DFT-r2SCAN run on Be2Cd3S3Te2 (R3m) finished: mean atomic volume = 24.4 Å^3/atom
MACE-MPA-0 (machine-learned potential) run on PdAg8 (I4/mmm) finished: mean atomic volume = 17.6 Å^3/atom
CHGNet 0.3.0 (machine-learned potential) run on wurtzite CdTe (P63mc), +0.5% uniaxial strain along [0001] finished: mean atomic volume = 36.6 Å^3/atom [measured: unstrained CdTe (F-43m): volume 34.01 Å³/atom (diffraction)]
DFT-HSE06 run on rhombohedral ordered In₀.₂₅Ga₀.₇₅N (R3m) finished: mean atomic volume = 12.4 Å^3/atom
HISS+SOC run on Mg5ZnTe6 (P-31m), -2% uniaxial strain along [0001] finished: mean atomic volume = 25.4 Å^3/atom
DFT-PBEsol run on InGa4As4Sb (Imm2) finished: mean atomic volume = 24.9 Å^3/atom
BLYP run on trigonal Cs₃FCl₂ (P3̄m1) finished: mean atomic volume = 40.7 Å^3/atom
DFT-PBEsol run on B20 RuGe (P213), +1% uniaxial strain along [110] finished: mean atomic volume = 14.1 Å^3/atom
DFT-r2SCAN run on tetragonal ordered Sr₂Sb₀.₅As₀.₅ (P4/mmm) finished: mean atomic volume = 37.0 Å^3/atom
r2SCAN+rVV10 run on monoclinic Cu₂FeCa₃O₆ (C2/m) finished: mean atomic volume = 11.6 Å^3/atom
BEEF-vdW run on MgZn2AsClI2 (Pm) finished: mean atomic volume = 32.9 Å^3/atom
PET-OMAD-S (machine-learned potential) run on cubic InCu₂Zr (Fm3̄m), under an applied pressure of 2 GPa finished: mean atomic volume = 15.7 Å^3/atom [measured: InCu2Zr (Fm-3m) at ambient pressure: volume 16.15 Å³/atom (diffraction)]